Q: What does G0W0 from HSE06 give for spinel iron orthogermanate (r2SCAN+U relaxed structure)?
A: The calculated energy band gap is 2.5 eV.
As measured, it has an optical gap of 2.3 eV (spinel, single crystal, approximate, optical absorption edge).

Task: estimate the DD-RSH-CAM with spin-orbit coupling result for TlHgCl₃ (space group Pnma) (using the r2SCAN-rVV10 relaxed structure).
Answer: calculated energy band gap 4.3 eV
When it is measured, the band gap is 2.74 eV (single crystal, 292 K, optical absorption edge).

Q: What does B3LYP give for cubic yttrium oxide (space group Ia3̄) (at the r²SCAN equilibrium geometry)?
A: The calculated energy band gap is 6.1 eV.
In the lab, Y2O3 (Ia-3) shows a band gap of 5.6 eV (cubic).

Q: What does r²SCAN's gap plus its shift to 300 K, by r²SCAN's harmonic phonons, and in part a learned potential's expansion of a structure that it relaxed and DFT didn't give for diamond cubic silicon (space group Fd3̄m) (at the r²SCAN equilibrium geometry)?
A: The calculated energy band gap is 0.7 eV.
Experimentally, it has a band gap of 1.11 eV (diamond, 298 K).

Task: estimate the mTASK result for stannite copper zinc germanium selenide (space group I4̄2m) (at the r²SCAN equilibrium geometry).
Answer: calculated energy band gap 0.5 eV
Experimentally, Cu2ZnGeSe4 (tetragonal) has a band gap of 1.63 eV.

Q: What does r²SCAN give for Cs3Nb2AsSe11 (space group Cc)?
A: The calculated energy band gap is 1.4 eV.

Q: What does r²SCANh give for inverse spinel CuFe2O4 (space group Imma)?
A: The calculated energy band gap is 1.9 eV.

Q: What does DD-RSH-CAM with spin-orbit coupling give for chalcopyrite copper aluminum disulfide (at the r²SCAN equilibrium geometry)?
A: The calculated energy band gap is 3.9 eV.
Measurements on it find a band gap of 3.49 eV (chalcopyrite, direct).